First-principles data

Calculations on tetragonal Hg6Cs2S7 (space group P4_2nm) (on the r2SCAN+rVV10 structure) with r²SCAN0 yield a calculated bandgap of 2.35 eV. When Hg6Cs2S7 (P42nm) is measured, the band gap is 1.63 eV (tetragonal).
Calculations on antifluorite Li2Te with HSE06+D3 yield a calculated bandgap of 3.05 eV.
With optB88-vdW, we obtain for EuMnO3 (space group Pnma) a calculated bandgap of 0.00 eV.
Calculations on triclinic Ag2KSbS3 (space group P-1) (on the r2SCAN structure) with DD-RSH-CAM with spin-orbit coupling yield a calculated bandgap of 3.13 eV.
Calculations on tetragonal InAgSe2 (on the r2SCAN+rVV10 structure) with CAM-B3LYP yield a calculated bandgap of 3.29 eV. Measurements on it find a band gap of 1.23 eV (approximate value).
Calculations on monoclinic Nb2Rb3AsSe11 (space group Cc) (on the r2SCAN+rVV10 structure) with PBE0 yield a calculated bandgap of 2.63 eV.
Calculations on orthorhombic NbCsB2O6 (space group Pmn2_1) (on the r2SCAN structure) with hybrid DFT (HSE06) yield a calculated bandgap of 4.80 eV.
With HSE06 with spin-orbit coupling, we obtain for orthorhombic ZrSrO3 (space group Pnma) (on the r2SCAN structure) a calculated bandgap of 5.31 eV.
Calculations on TlTaS3 (space group Pnma) with HSEsol yield a calculated bandgap of 0.89 eV. Experiment gives TlTaS3 (Pnma) an optical gap of 0.78 eV (at an unstated temperature).
With r²SCAN0, we obtain for orthorhombic Dy2S3 (space group Pnma) (remark: 4f levels left out) a calculated bandgap of 2.36 eV. When Dy2S3 (Pnma) is measured, the band gap is 1.77 eV (orthorhombic).
With mBJ, we obtain for c-Zr3N4 (space group I-43d) (on the r2SCAN structure) a calculated bandgap of 1.22 eV. In experiments on it, the band gap is 1.6 eV (cubic (c-Zr3N4)).
Calculations on monoclinic LaSbS2Br2 (space group P2_1/c) (on the r2SCAN+rVV10 structure) with B3LYP (remark: it relaxed far from the starting structure) yield a calculated bandgap of 3.40 eV.
Calculations on orthorhombic KV2O13I3 (space group Ima2) with optB88-vdW yield a calculated bandgap of 1.51 eV.
With PBE0, we obtain for orthorhombic ZrCuCsS3 (space group Cmcm) a calculated bandgap of 2.25 eV. Experimentally, it has a band gap of 1.42 eV (diffuse reflectance).
With PBEsol-1/2, we obtain for tetragonal BiOBr (on the r2SCAN+rVV10 structure) a calculated bandgap of 3.98 eV. In experiments on it, the band gap is 2.83 eV (powder, diffuse reflectance).
With r²SCANh, we obtain for Nd2Zr2O7 (space group Fd-3m) (remark: 4f levels left out) a calculated bandgap of 4.98 eV.